LaRh6GeAs3 [P-6m2] | r²SCAN | cell volume per atom 16 Å³/atom
V2CrGa2 [C2/m, #12] | r²SCAN | electron occupation of the 3d subshell per vanadium atom 3.9 | V 3d-band center vs. EF (occupied states) -1.53 eV | electron occupation of the 3d subshell per chromium atom 5.1 | Cr 3d-band center vs. EF (occupied states) -1.89 eV | electron occupation of the 4s subshell per gallium atom 1.1 | Ga 4s-band center vs. EF (occupied states) -7.12 eV
Sr6FeIr2O12 [C2/m, #12] | HSE | computed energy band gap 0.0 eV
CePdAs [P63/mmc, #194] | r²SCAN | electron occupation of the 4s subshell per arsenic atom 1.5 | As 4s-band center vs. EF (occupied states) -11.63 eV | electron occupation of the 4p subshell per arsenic atom 3.8 | As 4p-band center vs. EF (occupied states) -3.49 eV
In3Te3I [Pnma] | r²SCAN | r²SCAN bandgap excluding SOC 1.62 eV
Sc2RuZn3 [R-3m, #166] | r²SCAN | reflectance dip wavelength 670 nm | reflectance R(λ_dip) 51 %
BaBiMgF7 [P21/c, #14] | HSE | computed smallest valence-to-conduction band separation at the same k-point 6.94 eV | computed Eg (with SOC) 5.91 eV | computed smallest direct gap including spin–orbit coupling (SOC) 5.92 eV
UCoGa5 [P4/mmm, #123] | r²SCAN | cell volume per atom 17 Å³/atom; vs observed: volume 17.24 Å³/atom (diffraction)
TlMo3Te3 [P63/m, #176] | r2SCAN+rVV10 | Te 5s-band center vs. EF (occupied states) -12.00 eV | electron occupation of the 5p subshell per tellurium atom 4.3 | Te 5p-band center vs. EF (occupied states) -3.48 eV
KLiWBr6 [P-31c, #163] | r2SCAN+U+rVV10 | effective density of states at the valence band edge at room temperature 1.5e+20 cm^-3 | ΔE to next VB (same spin) 0.00 eV | energy separation between the spin-up and spin-down valence-band maxima 0.70 eV
Bi12CrO20 [I23, #197] | r2SCAN+U | electric field gradient (EFG) Vzz at bismuth nuclei -62.3 ×10²¹ V/m² | electric field gradient asymmetry η at the bismuth nucleus 0.20 | magnitude of e²qQ/h at the Bi site 636 MHz | max. NQR freq. (Bi) 106 MHz | electric field gradient (EFG) Vzz at chromium nuclei 0.00 ×10²¹ V/m²
SrMn2PN2 [P21, #4] | r²SCAN | m(P) -0.06 μ_B
TlClO3 [R3m, #160] | r²SCAN | minimum Cl–O interatomic distance 1.50 angstrom | minimum Tl–O interatomic distance 2.98 angstrom
Sc2Se3 [C2/c, #15] | r²SCAN | minimum Sc–Se interatomic distance 2.66 angstrom
Ti4MoBi [C2/m, #12] | r²SCAN | stiffness coefficient c44 90.1 GPa | stiffness coefficient c55 60.9 GPa | stiffness coefficient c66 80.5 GPa | stiffness coefficient c15 -7.5 GPa | stiffness coefficient c25 2.6 GPa | stiffness coefficient c35 19.6 GPa
K3Cr2UTe6 [C2/m] | r2SCAN+rVV10 | absolute value of the spin moment μS at the Cr site (SOC included) 3.43 μ_B | absolute value of the spin moment μS at the U site (SOC included) 2.34 μ_B | net spin magnetisation including spin-orbit coupling 8.92 μB per formula unit